| formula | symmetry | system | functional | remark | result | experimental value |
|---|---|---|---|---|---|---|
| Nb2TaCN2 | I4mm | (110) surface, 6.6 Å film | r2SCAN | - | density of states N(E) averaged over approximately E_F ± 0.2 eV 0.449 states/eV per atom | - |
| PtSb₂ (platinum diantimonide) | P3̄m1, trigonal | (101̄0) face, film thickness 3.5 Å | PBE | - | average nearest-neighbour interatomic distance 2.621 Å; film thickness (nucleus to nucleus) 1.584 Å; closest atom–atom distance 2.621 Å | - |
| SnSrP | P4/nmm, tetragonal | - | PET-MAD-S 1.6 (machine-learned potential) | - | formation energy per atom -0.88 eV per atom | - |
| Al₈Ni₄NbTaTi₂ | Fmm2, orthorhombic | - | PBE | - | theoretical E_g 0.00 eV | - |
| MgCu2-type Al₂Sc | - | - | r2SCAN | - | density of states N(E) averaged over approximately E_F ± 0.4 eV 0.499 states/eV per atom | - |
| ZrHf₃ | Pmm2, orthorhombic | - | PBEsol | - | formation energy per atom 0.00 eV per atom | - |
| NaLi3C4 | Pmm2 | - | MACE-MPA-0+D3(BJ) (machine-learned potential) | - | mean atomic volume 12.9 Å³/atom | - |
| InSbTe3 | - | sheet | PBEsol | doubtful | ionization energy 5.20 eV | - |
| (110) beta-copper(II) pyrophosphate surface | - | film thickness 10.4 Å | PBE | - | specific surface energy 0.31 J/m2 | - |
| (110) SC16 gallium arsenide surface | - | film thickness 4.9 Å | LDA | doubtful: the cells may differ in a second way, such as a distortion that only some of them made, so their differences needn't come from the stated change | specific surface energy 0.74 J/m2 | GaAs (zinc-blende, F-43m): surface energy 0.86 J/m² ((110) face) |
| (010) In₅P₂AsSb₂ surface | Cm, monoclinic | film thickness 6.5 Å | PBE+D3(BJ) | doubtful: it includes the strain energy of another functional's geometry | specific surface energy 0.69 J/m2 | - |
| Cu₂TeSe | P3m1, trigonal | - | PBE+D3(BJ) | - | density of states N(E) averaged over approximately E_F ± 0.4 eV 0.342 states/eV per atom | - |
| Pd₃Al₂ | I4/mmm, tetragonal | neutral vacant Al site, 25-atom host supercell, Al-rich regime | PBE | - | energy of formation 2.22 eV | - |
| HfGeO₄ (hafnium germanate) | C2/m, monoclinic | - | PBEsol | - | crystal density 6.821 g/cm3; average nearest-neighbour interatomic distance 1.841 Å; unit cell dimension a 11.94 Å; b-axis length 3.864 Å; c-axis length 7.144 Å; β (conventional cell) 111.4 deg | - |
| In₂SeS | R3m, rhombohedral | - | MACE-MPA-0+D3(BJ) (machine-learned potential) | - | bulk modulus B_0 27 GPa | - |
| Al₆NbTa | C2/m, monoclinic | neutral Nb antisite on the Al site (next to 8 Al, 3 Nb and 1 Ta), 24-atom supercell | PBE | - | density of states N(E) averaged over approximately E_F ± 0.4 eV 0.335 states/eV per atom | - |
| NaMgF₃ (sodium magnesium fluoride) | Pnma, orthorhombic | - | MACE-MPA-0 (machine-learned potential) | - | mean atomic volume 11.8 Å³/atom | volume 11.27 Å³/atom (275 K, diffraction) |
| CoCu | P-6m2 | (11-20) surface, 4.9 Å film | PBEsol | - | magnetic moment 0.87 Bohr magnetons per atom | - |
| (112̄0) GaInSbAs surface | R3m, rhombohedral | film thickness 6.5 Å | PBEsol | - | average nearest-neighbour interatomic distance 2.546 Å; film thickness (nucleus to nucleus) 4.860 Å; closest atom–atom distance 2.432 Å | - |
| (001) MoPt2-type Ni₂V surface | - | film thickness 15.0 Å | MEAM (force field) | - | specific surface energy 2.44 J/m2 | - |
| InAs (indium arsenide) | Pa3̄, cubic | (001) face, film thickness 7.5 Å | r2SCAN | doubtful: the cells may differ in a second way, such as a distortion that only some of them made, so their differences needn't come from the stated change | conduction band minimum below the vacuum level 3.95 eV | InAs (F-43m): electron affinity 4.9 eV (300 K) |
| MoSnS₄ | P6̄m2, hexagonal | substitutional Cl impurity at the S site (next to 3 Sn), 6.25% Cl doping | r²SCAN+D3(BJ) | - | unit cell dimension a 3.364 Å; c-axis length 12.45 Å; average nearest-neighbor distance at the 3-coordinate dopant site 2.792 Å; relative change in mean atomic volume 1.448 % | - |
| GaAlN2 | P3m1 | Cd substituting for Ga, 1 in 9 | PBEsol | doubtful: the moment doesn't fit the electron count, so bands are partly filled on this k-mesh | total spin magnetic moment of the cell 0.863 μ_B; largest on-site spin moment 0.068 μ_B | - |
| cubic triniobium tin | - | - | SCAN | - | formation energy per atom -0.26 eV per atom | NbSn0.3333 (alloy, Pm-3n): formation enthalpy -21.59 kJ/mol (298 K, Knudsen effusion mass spectrometry at high temperature) |